Q: What does DFT (r2SCAN) give for Cd2AuScTe4 (#166)?
A: The mass per unit volume is 5.85 g/cm³, the E_hull (compound itself excluded from the hull) is 65 meV per atom and the crystal binding energy relative to isolated atoms is 3.02 eV per atom.

Q: What does DFT (r2SCAN) give for CoV2Se4 (#12)?
A: The mean atomic volume is 18.9 Å³/atom.

Task: estimate the DFT (r2SCAN) result for KMg2PS (I4mm).
Answer: total magnetic moment per atom 0.00 μB/atom

Task: estimate the DFT-PBE result for NaInSnS4 (#10).
Answer: mass per unit volume 3.71 g/cm³, E_hull (compound itself excluded from the hull) -16 meV per atom and crystal binding energy relative to isolated atoms 3.37 eV per atom
As measured, NaInSnS4 (hexagonal) has a density of 3.102 g/cm³ (calculated from X-ray cell).

Task: estimate the DFT (r2SCAN) result for BaMnSi (#99).
Answer: mass per unit volume 4.38 g/cm³, E_hull (compound itself excluded from the hull) 45 meV per atom, crystal binding energy relative to isolated atoms 3.69 eV per atom and Fermi-level density of states 0.36 per eV per atom

Task: estimate the r2SCAN+rVV10 result for Li2SnS3 (#12).
Answer: mass per unit volume 3.52 g/cm³, E_hull (compound itself excluded from the hull) -23 meV per atom and crystal binding energy relative to isolated atoms 3.72 eV per atom
In the lab, Li2SnS3 (monoclinic, C2/c) shows a density of 3.507 g/cm³ (X-ray density).

Q: What does hybrid DFT (HSE06) give for Hg2HfF6 (C2/c)?
A: The calculated electronic band gap is 3.19 eV.

Task: estimate the DFT-PBE result for Ta4Cu3Be2Al3 (#38).
Answer: mean atomic volume 13.9 Å³/atom

Q: What does G0W0 with the Bethe-Salpeter equation (from r2SCAN) give for HeAlF3 (#221) (remark: estimated for the indirect exciton, with the direct one at 13.60 eV)?
A: The calculated G0W0+BSE optical gap is 12.72 eV.

Task: estimate the r2SCAN+rVV10 result for SnVF8 (#65) (remark: the magnetic order is undecided).
Answer: highest magnetic moment on any atom 0.76 Bohr magnetons, saturation magnetic polarisation Js 0.10 T and energy by which FM order is favored over the best competing order 0.0 meV per magnetic atom

Task: estimate the r2SCAN with independent particles and HSE06's gap, at long wavelengths result for BaSbO3 (#225) (gap: HSE06, wavelength: 589, thickness: 500).
Answer: n(0) (IPA) 2.36 and Δn(ω→0) in the IPA 0.000

Task: estimate the DFT (r2SCAN) result for YCoAl (#63).
Answer: mass per unit volume 5.44 g/cm³, E_hull (compound itself excluded from the hull) 47 meV per atom, crystal binding energy relative to isolated atoms 4.48 eV per atom and Fermi-level density of states 0.58 per eV per atom

Task: estimate the r2SCAN+rVV10 result for Tl2AgAsS4 (C2/c).
Answer: mass per unit volume 5.78 g/cm³, E_hull (compound itself excluded from the hull) 36 meV per atom and crystal binding energy relative to isolated atoms 3.17 eV per atom

Task: estimate the rev-vdW-DF2 result for Si2BrF7 (#1).
Answer: calculated electronic band gap 5.08 eV

Q: What does DFT (r2SCAN) give for Ta5Ir3C (#193)?
A: The mean atomic volume is 15.3 Å³/atom.

Task: estimate the r2SCAN+rVV10 result for potassium yttrium tetrafluoride (#123).
Answer: heat of formation -4.04 eV per atom

Task: estimate the DFT (r2SCAN) result for Ba2ScReO6 (Fm-3m).
Answer: heat of formation -2.96 eV per atom

Task: estimate the PBEsol+DMFT at 600 K, paramagnetic result for manganese sulphate (#141) (double counting: following, kelvin: 600).
Answer: PM-phase electronic gap within DMFT 6.7 eV, max. long-lived local moment mz (DMFT, PM phase) 4.9 Bohr magnetons and largest unscreened (instantaneous) local moment along one axis within DMFT 4.90 Bohr magnetons

Task: estimate the DFT (r2SCAN) result for MgP2 (P21/c).
Answer: mean atomic volume 22.6 Å³/atom

Q: What does DFT-PBE give for TiFeCoAl (#216)?
A: The mass per unit volume is 6.44 g/cm³, the E_hull (compound itself excluded from the hull) is -43 meV per atom and the crystal binding energy relative to isolated atoms is 5.24 eV per atom.

Task: estimate the r2SCAN+U result for β-Zn2V2O7 (C2/m).
Answer: mass per unit volume 4.30 g/cm³ and E_hull (compound itself excluded from the hull) 22 meV per atom

Q: What does r2SCAN+rVV10 give for CsSnS2 (C2)?
A: The calculated electronic band gap is 2.07 eV.

Q: What does DFT (r2SCAN) give for LiMg3Au2 (P4mm)?
A: The heat of formation is -0.46 eV per atom.

Task: estimate the diffusion Monte Carlo on cohesion (with LDA's fixed nodes) result for alpha-lithium metaaluminate.
Answer: E_coh (DMC) 5.67 eV per atom

Task: estimate the DFT-PBE result for Fe2Si (P-3m1).
Answer: mean atomic volume 10.8 Å³/atom

Q: What does r2SCAN+rVV10 give for Co2TiO5 (#9)?
A: The total magnetic moment per atom is 0.00 μB/atom.

Task: estimate the DFT (r2SCAN) result for Gd2Tl (#194).
Answer: mean atomic volume 29.1 Å³/atom
Experimentally, it has a volume of 28.34 Å³/atom (diffraction).

Q: What does HSE06 with spin-orbit coupling give for Li4CdSn2S7 (#9)?
A: The difference between the direct and fundamental band gaps (HSE06+SOC) is 0.00 eV and the HSE06 band gap reduction due to spin-orbit coupling is 0.02 eV.

Q: What does r2SCAN+U give for Na2Mn2Cl7 (#12)?
A: The highest magnetic moment on any atom is 4.16 Bohr magnetons, the saturation magnetic polarisation Js is 0.40 T and the energy by which FM order is favored over the best competing order is 1 meV per magnetic atom.

Task: estimate the DFT (r2SCAN) result for LiRuO2F2 (#113).
Answer: mass per unit volume 4.66 g/cm³, E_hull (compound itself excluded from the hull) 10 meV per atom and crystal binding energy relative to isolated atoms 4.51 eV per atom

Task: estimate the r2SCAN+rVV10 result for AuAt2Cl (Cm).
Answer: calculated electronic band gap 0.71 eV

Q: What does DFT (r2SCAN) give for ZrMnSi (#62)?
A: The bulk elastic modulus is 128 GPa.